First-principles data

Ge1 Mg2 O6 Si1 in #146 by rigid-ion Morse (force field) => modulus of rigidity (Hill average) 88.37 GPa, VRH Young's modulus 230.2 GPa, highest Gamma-point phonon wavenumber of the calculated cell 892.4 cm-1, Poisson's ratio νH in the Hill approximation 0.302, vL (polycrystal) 8.563 km/s, transverse acoustic velocity vT in polycrystalline form 4.559 km/s
Cd1 Hf1 Na2 Se2 Te2 in #42 by MACE-MPA-0 (machine-learned potential) (remark: without LO-TO splitting) => ω_max(Γ) 211 cm-1
Al3 Cu2 Sr1 in #191 by MS2 (remark: doubtful: it includes the strain energy of another functional's geometry) => heat of formation -0.28 eV/atom
Bi1 Br1 Ca4 Te2 in #139 by BEEF-vdW (remark: doubtful) => CBM effective mass 0.42 m_e
Na1 O2 Sc1 in #166, under 12 GPa pressure by PBEsol+SOC => D(E) averaged from about 0.2 eV below to about 0.2 eV above EF 0.830 states/eV per atom
Pd2 Si1 in #129 by r2SCAN meta-GGA => D(E) averaged from about 0.2 eV below to about 0.2 eV above EF 0.126 states/eV per atom, intraband plasma frequency ωp (isotropic average) 3.609 eV, Drude plasma frequency for light polarized in the basal plane 3.724 eV, c-axis Drude plasma frequency 3.366 eV, direction-averaged ρλ 29.40 10⁻¹⁶ Ω m², ρλ perpendicular to the c-axis 26.89 10⁻¹⁶ Ω m²; vs experiment: Pd2 Si1 (P-62m): plasma energy 2.8 eV (Drude fit to optical constants)
Pt1 Ta1 in #123 by rMS-RPBEl => computed E_gap 0.00 eV; vs experiment: Pt1 Ta1 (phase not stated): band gap 0 eV (a metal, no gap)
PNO in I212121, -0.8% uniaxial strain along [100] by r2SCAN meta-GGA => a 4.410 Å, unit-cell edge length b 4.760 Å, c lattice constant 7.048 Å, ρ_calc 2.738 g/cc, average distance from each atom to its closest neighbor 1.574 Å, minimum first-shell distance around P 1.564 Å
Cs1 Mg4 P3 in #123 by PET-OMat-S (machine-learned potential) => modulus of rigidity (Hill average) 18.58 GPa, VRH Young's modulus 46.15 GPa, single-crystal elastic constant C11 86.14 GPa, single-crystal elastic constant C12 16.00 GPa, single-crystal elastic constant C13 10.35 GPa, single-crystal elastic constant C33 41.02 GPa
Ge1 Sn4 Te5 in #79 by r2SCAN meta-GGA => computed minimum direct energy gap 0.655 eV
Lu1 Mo5 in #123, uniaxially strained by -1% along [100] by PET-OMAD-S (machine-learned potential) => E_strained − E_unstrained 1.283 meV per atom, uniaxial tensile stress (negative in compression) -2.514 GPa
C1 Ge2 Sn7 in #160 by PET-OMat-S (machine-learned potential) => lowest optical phonon frequency at Γ (imaginary shown as negative) 26.33 cm-1
In3Ga3SSe5 in Cm, +1% biaxial strain in the (001) plane by HSE06+D3(BJ) => average volume per atom 25.9 A^3/atom
V4SnN2Se in P-6m2 by r2SCAN meta-GGA (remark: doubtful) => magnetization M 0.01 μB per atom
Cd3ZnO4 in Pm by SOGGA11 (remark: doubtful: the differences between the cells may be largely numerical noise or rounding) => lowest optical phonon frequency at Γ (imaginary shown as negative) 42.37 cm-1
BaZrWO6 in P312 by CHGNet 0.3.0+D3(BJ) (machine-learned potential) => modulus of rigidity (Hill average) 25.38 GPa, VRH Young's modulus 68.24 GPa, single-crystal elastic constant C11 166.3 GPa, single-crystal elastic constant C12 102.1 GPa, single-crystal elastic constant C13 45.26 GPa, single-crystal elastic constant C33 62.10 GPa
C2 O2 Rb1 in #12 by DD-RSH-CAM => computed minimum direct energy gap 6.449 eV
Ga2 Ge1 N4 Zn1 in #25 by optPBE-vdW => average volume per atom 11.9 A^3/atom
Al1 O3 Y1 in #156, under biaxial strain of -2% in the (0001) plane by HSE06 hybrid DFT => computed minimum direct energy gap 4.954 eV
Al6 As4 In1 Sb3 in #12 by DFT-LDA => average volume per atom 20.4 A^3/atom
Al2 S1 Se1 in #160 by PBEsol+D3 (remark: without LO-TO splitting) => ω_max(Γ) 490 cm-1
KRuF6 in R-3 by SevenNet-l3i5 (machine-learned potential) => average volume per atom 19.6 A^3/atom
Ta3Ru in Pm-3n, on the lattice of Mo3Ru by r2SCAN meta-GGA => D(E) averaged from about 0.2 eV below to about 0.2 eV above EF 0.552 states/eV per atom
Mo3 S4 Se2 in #156 by rVV10 => D(E) averaged from about 0.2 eV below to about 0.2 eV above EF 0.473 states/eV per atom